DFT results

crystal	symmetry	case	expt.	method	remark	result
NiZnSb	F-43m	-	-	PBE	-	N(E) within ~0.2 eV of E_F 0.367 states/eV per atom; mean Fermi speed 8.653 10⁵ m/s
LaAlSi	I4₁md	-	a = 4.306, c = 14.664 Å (single crystal, 150 K, single-crystal X-ray diffraction)	PBE	-	unit cell dimension a 4.324 Å; unit-cell edge length c 14.68 Å; volumetric mass density 4.694 g/cc; avg. NN distance r_NN 2.721 Å; smallest first-neighbour distance of aluminum 2.450 Å; maximum distance from Al to its first-shell neighbors 2.483 Å
Ba₂AlTaSe₆	P4/mmm	under 1 GPa pressure	-	LDA	-	computed E_g 0.00 eV
ordered Hg₀.₅Mg₀.₅S	P3m1	-	-	PBE	-	volume 25.0 Å3/atom
RuCoPtNi	Pmmm	-	-	PET-OMat-S (machine-learned potential)	not the ground state	VRH shear modulus G 102.7 GPa; Young's modulus (Voigt–Reuss–Hill average) 264.8 GPa
ordered In₀.₈Ga₀.₂P₀.₆Sb₀.₄	R3m	(0001)-plane biaxial strain: -1.5%	-	PET-MAD-S 1.6 (machine-learned potential)	-	volume 27.5 Å3/atom
NbMn2Al	Fm-3m	spins ferromagnetic	-	PBE	-	net magnetization 0.50 Bohr magnetons per atom
MgCoTi₂O₆	R3	+1.2% [1-100] uniaxial strain	-	RPBE	-	net magnetization 0.30 Bohr magnetons per atom
Sc₆Se₂Te₇	C2/m	-	-	r²SCAN+D3(BJ)	-	volumetric mass density 5.063 g/cc; avg. NN distance r_NN 2.753 Å; unit cell dimension a 7.051 Å; lattice parameter b 12.22 Å; unit-cell edge length c 10.30 Å; β (conventional cell) 102.5 °
MoSi₂C₃	Imm2	-	-	rSCAN	doubtful: it includes the strain energy of another functional's geometry	enthalpy of formation 0.17 eV per atom
ordered GaP₀.₂₅As₀.₇₅	Cm	-	-	r2SCAN	-	directionally averaged hole effective mass (harmonic mean) 0.176 m₀
Pb₆S₃SeTe₂	C2/m	+1.6% [100] uniaxial strain	-	PET-OMAD-S (machine-learned potential)	-	volume 28.7 Å3/atom
BaAl2ZrO6	I-42m	-	-	MACE-MPA-0+D3(BJ) (machine-learned potential)	without LO-TO splitting	highest Γ-point phonon frequency 686 cm⁻¹
LaScTiBiO₆	Pm	under 6 GPa pressure	-	PBEsol	-	maximum distance from O to its first-shell neighbors 2.199 Å; ΔV/V -4.846 %
ScRh6C2S2	Pm	+2% biaxial strain in the (100) plane	-	PBE	-	N(E) within ~0.4 eV of E_F 0.642 states/eV per atom; strain energy E_s 4.939 meV/atom; average in-plane stress (tensile positive) 2.581 GPa
indium orthoniobate	Cmmm	(010)-plane biaxial strain: +2.4%	-	PBEsol	-	unit cell dimension a 6.925 Å; lattice parameter b 6.884 Å; unit-cell edge length c 3.210 Å; volumetric mass density 5.896 g/cc; avg. NN distance r_NN 2.031 Å; smallest first-neighbour distance of indium 2.185 Å
LuNi6Zn6	P6/mmm	-	-	PBE	-	unit cell dimension a 4.970 Å; unit-cell edge length c 8.212 Å
L12 Pt3Sn	Pm-3m	-	-	MACE-MPA-0 (machine-learned potential)	-	VRH shear modulus G 49.97 GPa; Young's modulus (Voigt–Reuss–Hill average) 138.7 GPa; elastic modulus C11 261.6 GPa; elastic modulus C12 176.9 GPa; elastic modulus C44 55.82 GPa; isotropic Poisson ratio (VRH) 0.387
Sn3PtS8	P-3m1	on the lattice of Sn3PtSe8	-	rVV10	-	incompressibility 11 GPa
SrClI	F-43m	-	-	PBEsol	-	enthalpy of formation -2.13 eV per atom
tungsten sulfide selenide	P-3m1	-1.2% [1-100] uniaxial strain	-	GFN1-xTB (tight binding)	-	volume 17.7 Å3/atom
Mg2PCl	R3m	-2.4% biaxial strain in the (0001) plane	-	PBE	-	unit cell dimension a 4.149 Å; unit-cell edge length c 20.48 Å; volumetric mass density 1.877 g/cc; avg. NN distance r_NN 2.450 Å; smallest first-neighbour distance of phosphorus 2.375 Å; maximum distance from P to its first-shell neighbors 2.419 Å
ordered Hf₀.₅Zr₀.₅GeO₄	Cm	-	-	r2SCAN	doubtful: it includes the strain energy of another functional's geometry	enthalpy of formation -2.72 eV per atom
BaAl₂TiO₆	P4/mmm	-	-	PBEsol	-	average electron effective mass 0.92 m₀
ordered In₀.₅Ga₀.₂₅Al₀.₂₅N	P3m1	+2.4% [0001] uniaxial strain	-	GLLB-SC	-	computed E_g^dir 0.999 eV
ordered Ge₀.₇₅Si₀.₂₅O₂	Pmm2	-	-	r²SCAN+rVV10	-	energy relative to the Immm ordering 4.063 meV/atom
ordered Hf₀.₅Ti₀.₅GeO₄	C2/m	-	-	GLLB-SC	-	average electron effective mass 0.57 m₀
Zn₂Al₂O₅	P6₃/mmc	-	-	PBEsol	-	volumetric mass density 4.779 g/cc; avg. NN distance r_NN 1.915 Å; unit cell dimension a 3.086 Å; unit-cell edge length c 22.30 Å; average distance from the Al site to the atoms in its nearest-neighbour shell 1.929 Å
lutetium(III) fluoride	P-3m1	under +1.5% shear between [1-100] and [11-20]	-	PET-MAD-S 1.6 (machine-learned potential)	-	strain energy E_s 0.514 meV/atom; τ_shear 0.832 GPa
AgCu₂Ni	F-43m	using the AgCu₂Al cell parameters	-	PBE	-	net magnetization 0.00 Bohr magnetons per atom
GdInOSe2	P4/nmm	-	-	PBE+U	-	enthalpy of formation -2.06 eV per atom
ordered Si₀.₅Ge₀.₂₅Sn₀.₂₅	Cm	under +1.8% shear between [010] and [100]	-	PBEsol	-	N(E) within ~0.4 eV of E_F 0.123 states/eV per atom; strain energy E_s 0.784 meV/atom; τ_shear 0.592 GPa